InAlPAs [P3m1]
functional: GW (G0W0 from LDA)
calculated band gap: 0.9 eV

CoPtAl [F-43m]
functional: LAK
calculated band gap: 0.0 eV

GaAl2Sb2As [Imm2], +1.5% (001) biaxial strain, out-of-plane dimension fixed
functional: HSE06@PBE
calculated band gap: 1.1 eV

TiNiSi2 [P4/mmm], +2% (001) biaxial strain, out-of-plane dimension fixed
functional: GGA-PBEsol
calculated band gap: 0.0 eV

InGaAl2N4 [P-42m]
functional: PBE0@PBE
calculated band gap: 3.8 eV

TaNb2AsO10 [Pm]
functional: r²SCAN
calculated band gap: 2.0 eV

gamma-InSe [R3m]
functional: DFT-LDA
remark: doubtful: the gap is so narrow that the bands may be crossed or inverted
calculated band gap: 0.1 eV
experiment: band gap = 1.32 eV (rhombohedral, indirect)

TiSnS4 [P-3m1], -1.6% (0001) biaxial strain
functional: HSE
calculated band gap: 0.9 eV

Be4TeO7 [F-43m]
functional: HSE
calculated band gap: 2.9 eV

LiAlSe2 [R-3m]
functional: GW (G0W0 from PBE)
calculated band gap: 2.6 eV
experiment: LiAlSe2 (Pna21): band gap = 3.6 eV (powder, optical band gap)

AlGa2N3 [P3m1]
functional: HSE
calculated band gap: 3.4 eV
experiment: AlGa2N3 (alloy, P63mc): band gap = 4.09 eV (film, photoluminescence peak)

Ge3Si5 [Amm2], -2.4% axial strain in the [010] direction
functional: GFN1-xTB (tight binding)
remark: doubtful: the gap is so narrow that the bands may be crossed or inverted
calculated band gap: 0.1 eV

sinoite (Si2N2O)
functional: HSE06@PBE
calculated band gap: 6.5 eV

BiSbSeTe2, sheet
functional: DFT-LDA
calculated band gap: 0.8 eV

wurtzite SiGe [P63mc]
functional: GGA-PBEsol
calculated band gap: 0.3 eV
experiment: Si0.5Ge0.5 (alloy, amorphous): optical gap = 1.43 eV (film, hydrogenated a-Si,Ge:H, about 50 at.% Ge, magnetron sputtered, Tauc plot)

HfCo6Ge4Si2 [P-6m2], -1% (11-20) biaxial strain
functional: GGA-PBEsol
calculated band gap: 0.0 eV

LuTaO4 [P-4m2], P = 4 GPa
functional: PBE0@PBE
calculated band gap: 5.2 eV

HfSe2, sheet, +1% biaxial strain in its plane
functional: GLLB-SC
calculated band gap: 1.4 eV

LiAlS2 [P3m1], -1.5% (0001) biaxial strain
functional: GGA-PBEsol
calculated band gap: 1.6 eV

NaLiB2O4 [I-4], I-4 atomic arrangement with 33% mixed pairs
functional: GGA-PBE
calculated band gap: 6.7 eV

Sb4OSe4Te [Cm]
functional: GGA-PBE
calculated band gap: 0.0 eV

Ga2InBAs4 [Pm], +2.4% biaxial strain in the (001) plane
functional: r²SCAN
remark: doubtful: the gap is so narrow that the bands may be crossed or inverted
calculated band gap: 0.1 eV

TiMoC2 [R-3m], P = 9 GPa
functional: GGA-PBE
calculated band gap: 0.0 eV

AgI [Cmcm], on the lattice of InI
functional: GGA-PBEsol
calculated band gap: 0.5 eV
experiment: unstrained AgI (P63mc): band gap = 2.8 eV